DFT results

monoclinic NiSbS₃ (C2/m) was studied in rev-vdW-DF2, where its heat of formation equals -0.2 eV atom⁻¹.
A free-standing 2D crystal of MoTe₂ (uniaxially strained in-plane by +1.6%, normal to a shortest lattice vector, remaining dimensions unchanged) was studied in DFT (LDA), where its ionization potential equals 5.1 eV.
Within DFT-PBEsol, B2 MnPd (Pm-3m) (-1% [001] uniaxial strain) is found to have a net magnetic moment μ of 0.0 Bohr magnetons per atom.
hexagonal ordered Mg₀.₅Zn₀.₅O (P-6m2) (-1.5% equibiaxial strain in (10-10)) was studied in DFT (LDA), where its energy difference ΔE with respect to the unstrained lattice equals 3.142 meV per atom and its mean in-plane stress σ∥ (positive = tensile) equals -2.768 GPa.
Experimentally, unstrained C (diamond, Fd-3m) has a highest zone-centre phonon of 1332 cm⁻¹ (single crystal, T2g, Raman). diamond (C) (+1.5% equibiaxial strain in (001)) was studied in r2SCAN+D3(BJ)-ATM (remark: without LO-TO splitting), where its ω_max(Γ) equals 1304 1/cm.
Within DFT-PBE, orthorhombic NaCoO₂ (Pmmn) is found to have a maximum distance from Co to its first-shell neighbors of 1.896 Å.
Within DFT-PBE, cryolite-type Na₃InF₆ is found to have a mean atomic volume of 14 Å³/atom.
Within DFT-PBE, tetragonal HfGeO₄ (I4₁md) is found to have a heat of formation of -2.5 eV atom⁻¹.
Within DFT-PBE, tetragonal ordered Hf₀.₅Zr₀.₅O₂ (P-4m2) (+1% equibiaxial strain in (001)) is found to have a calculated energy band gap of 4.1 eV.
monoclinic CdMnTe₂ (Cm) (+0.75% [010] uniaxial strain) was studied in DFT-PBEsol, where its largest single-site spin moment (m_max) equals 4.009 μ_B, its energy difference ΔE with respect to the unstrained lattice equals 0.191 meV per atom and its uniaxial tensile stress (negative in compression) equals 0.283 GPa.
Within DFT-PBEsol, a sheet of SnHfS4 (on the lattice of SnPtS4) is found to have an ionization potential of 6.5 eV.
In experiments on TaSi2 (P6222), the Debye temperature is 552 K (from elastic constants, resonant ultrasound). Within DFT-PBEsol, C40 TaSi₂ (P6₂22) is found to have an aggregate shear-wave velocity VS of 4.070 km s⁻¹ and a Debye temperature from elastic constants of 550.9 K.